How well do first-principles methods describe Ba2Ti13O22 (Cmce)?

Volume: calculated: PBEsol 10.85 Å³/atom; r2SCAN+rVV10 10.97 Å³/atom; PET-OMat-S (machine-learned potential) 11.35 Å³/atom; r²SCAN 11.06 Å³/atom | expt.: 11.20 Å³/atom (diffraction)